Calculated properties

[DD-RSH-CAM with spin-orbit coupling] MgWN2 (space group R3m, No. 160): theoretical bandgap difference (lowest direct − fundamental, DD-RSH-CAM) = 0.83 eV
[r²SCAN] ZrTa2 (space group I4/mmm): ΔE_f = 0.06 eV atom⁻¹
[r²SCAN] L12 PtAu3 (space group Pm-3m), (110) surface: WF = 5.21 eV
[r²SCAN] VO2(B) (space group C2/m), (010) surface: E_surf = 0.83 J m-2
[r²SCAN] NiCuZnSn (space group F-43m, No. 216): B_0 = 133 GPa
[r²SCAN] Y3NbN4 (space group Cmmm): volume = 13.3 Å³ per atom
[r²SCANh] CaBe8N6 (space group P-6): theoretical band gap = 3.05 eV
[r²SCAN] (0001) Li2VB4 surface (space group R-3m, No. 166), slab: large: r²SCAN ΔE_ads(H) = -0.33 eV, r²SCAN adsorption energy of CH3 = 0.39 eV, difference in adsorption energy (H minus CH3) at the r2SCAN level = -0.72 eV
[r²SCAN+rVV10] Ge2SiO6 (space group Pnma, No. 62): interband spacing to the next-higher band at the electron band edge = 1.65 eV, minimum energy spacing between the highest and second-highest valence bands near the band edge = 0.00 eV, lowest hole effective mass in any crystal direction = 1.55 m0, effective hole mass m_h* along the direction of largest mass = 10.36 m0, magnitude of the exchange splitting of the valence band edge = 0.00 eV, splitting between the top two valence bands at the VBM = 0.19 eV
[HSE06] ordered Ba0.5Sr0.5O2 (space group C2/m, No. 12): theoretical direct band gap = 4.10 eV
[an estimate of Ce³⁺'s light (r²SCAN+U ΔSCF and a learned potential's force constants, scaled to measurement)] La3AlO6 (space group Cmc21): est. Ce(III) 5d-to-4f transition energy in emission = 2.52 eV
[r²SCAN+rVV10] Rb2GeCl4 (space group Pnma, No. 62): ΔE_f = -1.76 eV atom⁻¹
[r²SCAN] (111) Pd5B2 surface (space group C2/c, No. 15): E_surf = 1.68 J m-2
[B3LYP] Ba15LaAcSn15O48 (space group R3m): total magnetic moment per atom = 0.00 μ_B/atom
[r²SCAN] Mg6HfO8 (space group Fm-3m, No. 225): ΔE_f = -3.02 eV atom⁻¹
[r²SCAN+U+rVV10] CsMoReO7 (space group Cc), (130) surface (remark: perhaps lowered by a distortion): E_surf = 0.45 J m-2